{"compound": "Tm3Co3Bi4", "space_group": "I-43d", "method": "PBE", "lattice parameter a [angstrom]": 9.659}
{"compound": "monoclinic CsH2PO4", "space_group": "P21/m", "method": "LAK", "calculated minimum direct band gap [eV]": 5.511}
{"compound": "Pb2FeNbO6", "space_group": "Pmm2", "system": "spins alternating (001) planes", "method": "PBEsol", "remark": "doubtful", "energy difference E − E(FM start) [meV per Fe atom]": -32.80}
{"compound": "Ga5AlAs3Sb3", "space_group": "P3m1", "method": "MACE-MPA-0 (machine-learned potential)", "lowest optical phonon frequency at Γ (imaginary shown as negative) [cm-1]": 29.97}
{"compound": "ZrHfSiN", "space_group": "R3m", "method": "PBEsol", "lattice parameter a [angstrom]": 3.222, "c [angstrom]": 20.00, "density [g/cm^3]": 8.640, "⟨d_NN⟩ [angstrom]": 2.365}
{"compound": "SnF2", "space_group": "P41212", "system": "+2% biaxial strain in the (110) plane", "method": "CHGNet 0.3.0 (machine-learned potential)", "energy difference ΔE with respect to the unstrained lattice [meV/atom]": 1.374, "average in-plane normal stress (+ tensile, − compressive) [GPa]": 0.433}
{"compound": "GdCoAgB2", "space_group": "I-4m2", "method": "PET-OMat-S (machine-learned potential)", "lowest optical phonon frequency at Γ (imaginary shown as negative) [cm-1]": 103.9}
{"compound": "rock-salt AgCl", "space_group": "Fm-3m", "system": "started as rocksalt", "method": "PBEsol", "ΔE_f [eV atom⁻¹]": -0.42, "experiment": "formation enthalpy = -127.1 kJ/mol, or -0.6587 eV/atom (298 K)"}
{"compound": "Pt2NiCu9", "space_group": "P4/mmm", "system": "+2.4% shear strain between [001] and [100]", "method": "PBEsol", "remark": "doubtful", "electronic density of states near the Fermi level (within about 0.4 eV) [states/eV per atom]": 0.484, "tangential stress [GPa]": 2.226}
{"compound": "CuSn", "space_group": "P6/mmm", "system": "-1.2% biaxial strain in the (0001) plane", "method": "PBEsol", "electronic density of states near the Fermi level (within about 0.2 eV) [states/eV per atom]": 0.407, "energy difference ΔE with respect to the unstrained lattice [meV/atom]": 2.056, "average in-plane normal stress (+ tensile, − compressive) [GPa]": -1.128}
{"compound": "clinocervantite (SbO2)", "system": "-0.8% uniaxial strain along [001]", "method": "PBEsol+D3(BJ)", "electron effective mass m* [m0]": 0.78}
{"compound": "AlTaO4", "space_group": "Pnc2", "method": "HSE06", "calculated bandgap [eV]": 5.27}
{"compound": "Hf2Pd", "space_group": "I4/mmm", "method": "LDA", "average volume per atom [Å3/atom]": 18.3, "experiment": "volume = 19.48 Å³/atom (diffraction)"}
{"compound": "NbAsO5", "space_group": "Cc", "method": "PBE", "average volume per atom [Å3/atom]": 12.6}
{"compound": "Mo3ReS8", "space_group": "Pmm2", "system": "+2% biaxial strain in the (010) plane", "method": "PBE+D3(BJ)", "remark": "doubtful", "electronic density of states near the Fermi level (within about 0.4 eV) [states/eV per atom]": 0.266}
{"compound": "SnSi5C6", "space_group": "C2", "system": "at 20 GPa", "method": "r2SCAN", "m_h* (harmonic average over directions) [m0]": 0.551}
{"compound": "V2MnFe", "space_group": "P4/mmm", "method": "vdW-DF-C09", "electronic density of states near the Fermi level (within about 0.2 eV) [states/eV per atom]": 0.950, "Fermi velocity averaged over the Fermi surface [10⁵ m/s]": 2.534, "DOS spin polarization near E_F [%]": 42.80, "maximum spin magnetic moment on a single atom [μ_B]": 0.631}
{"compound": "NbBi2O6", "space_group": "Pbca", "method": "r2SCAN", "longest Bi–X distance (X = first-shell neighbor) [angstrom]": 2.768}
{"compound": "BaPbZr2O6", "space_group": "I4mm", "method": "HSE06@PBE", "calculated bandgap [eV]": 5.03}
{"compound": "fluorite-type PtAl2", "space_group": "Fm-3m", "method": "PBE", "ΔE_f [eV atom⁻¹]": -0.85, "experiment": "formation enthalpy = -252 kJ/mol (quoted from the de Boer and Pretorius compilations)"}
{"compound": "Cd2LiGe", "space_group": "F-43m", "method": "PET-OMAD-S (machine-learned potential)", "lowest optical phonon frequency at Γ (imaginary shown as negative) [cm-1]": 78.15}
{"compound": "Ca2Ge", "space_group": "P63/mmc", "method": "LAK", "electronic density of states near the Fermi level (within about 0.2 eV) [states/eV per atom]": 0.057}
{"compound": "greenockite (CdS)", "method": "PBE0", "calculated minimum direct band gap [eV]": 2.616, "experiment": "band gap = 2.42 eV"}
{"compound": "CuTaS3", "space_group": "Pnma", "method": "PET-MAD-S 1.6+D3(BJ) (machine-learned potential)", "average volume per atom [Å3/atom]": 19.4, "experiment": "volume = 19.80 Å³/atom (diffraction)"}